## dicalcium silicate [P63mc, #186]
r²SCAN results
mean atomic volume: 13.8 Å^3/atom
measured: Ca2SiO4 (P21/c): volume = 12.33 Å³/atom (diffraction)

## Si2GeN4 [P21/m, #11], -2% uniaxial strain parallel to [010]
GFN1-xTB (tight binding) results
reciprocal of the direction-averaged inverse hole effective mass: 2.135 m_0
E_strained − E_unstrained: 4.576 meV per atom
uniaxial stress (+ tensile, − compressive): -6.237 GPa

## InGaNAs [P3m1, #156]
rSCAN results
average DOS within approximately ±0.2 eV of the Fermi level: 0.088 states/eV per atom

## rock-salt CaTe [Fm-3m], at 0.5 GPa
SevenNet-0 (machine-learned potential) results
mean atomic volume: 32.4 Å^3/atom
measured: CaTe (Fm-3m) at ambient pressure: volume = 31.93 Å³/atom (diffraction)

## tantalum iridium telluride, 2D sheet, in-plane ε_xx = ε_yy = +1%
r²SCAN results
mean nearest-neighbour distance: 2.702 Å
distance between the outermost atomic planes: 3.962 Å
smallest first-neighbour distance of tellurium: 2.648 Å
longest Te–X distance (X = first-shell neighbor): 2.912 Å

## lanthanum yttrium indium oxide LaYIn2O6 [P4/mmm, #123]
LDA results
remark: doubtful: it includes the strain energy of another functional's geometry
E_f: -2.42 eV atom⁻¹

## Th2N2Se [I4/mmm, #139], cell parameters taken from Th2N2Te
HSE03 results
theoretical smallest valence-to-conduction band gap at the same k-point: 2.542 eV

## hexagonal Li3Sb [P63/mmc]
GGA-PBEsol results
mean atomic volume: 19.4 Å^3/atom
measured: volume = 19.88 Å³/atom (diffraction)